Formula & Symmetry & Case & Method & Remark & Volume per atom [Å^3/atom] & experimental value \\
\hline
Ni6CuAgGa4 & I4/mmm & biaxial ε∥ = +2%, (100) plane & PET-MAD-S 1.6 (machine-learned potential) & - & 12.4 & - \\
carbon ditelluride (CTe2) & P42/mnm & - & r2SCAN+rVV10 & - & 35.7 & - \\
zinc selenide (ZnSe) & P42/mnm & - & r2SCAN & - & 23.9 & ZnSe (F-43m): volume 22.55 Å³/atom (diffraction) \\
HP-clinoenstatite magnesium metasilicate & - & biaxial ε∥ = +1%, (100) plane & r2SCAN & - & 10.2 & unstrained MgSiO3 (Pbca): volume 10.41 Å³/atom (diffraction) \\
NiAl4 & I4/m & - & LDA & - & 13.9 & - \\
CrIn & P4/nmm & - & r2SCAN & not the ground state; doubtful & 17.2 & - \\
ordered Cd0.6Mg0.4S0.8Se0.2 & Imm2 & - & PBEsol & - & 19.5 & - \\
Ti5NbC3 & P31m & - & PBEsol & - & 13.0 & - \\
Ta3NbO10 & P1 & +1.5% uniaxial strain along [100] & r2SCAN & - & 12.1 & - \\
rock-salt YN & Fm-3m & -1% biaxial strain in the (111) plane & LDA & - & 13.8 & unstrained YN (Fm-3m): volume 14.65 Å³/atom (diffraction) \\
delta-tungsten mononitride & - & uniaxial [0001] strain of +1.5% & r2SCAN & - & 10.2 & unstrained WN (P-6m2): volume 10.23 Å³/atom (diffraction) \\
L12 Pd3Sn & Pm-3m & biaxial ε∥ = -3%, (001) plane & HSE06 & - & 15.5 & unstrained Pd3Sn (Pm-3m): volume 15.61 Å³/atom (diffraction) \\